Simulation summary

We ran DFT (PBE) on Cr incorporated on the vanadium sublattice in rutile O2V (25% Cr doping) and found that its a-axis lattice constant is 4.566 Å, its c-axis length is 2.856 Å, its ⟨d⟩ from the doped site to its 6 NNs is 1.948 Å and its relative change in mean atomic volume is -0.259 %.

We ran PET-OMat-S (machine-learned potential) on PbTe (space group Fm-3m, no. 225) and found that its atomic volume is 35.5 Å^3/atom. When PbTe (Fm-3m) is measured, the volume is 33.73 Å³/atom (diffraction).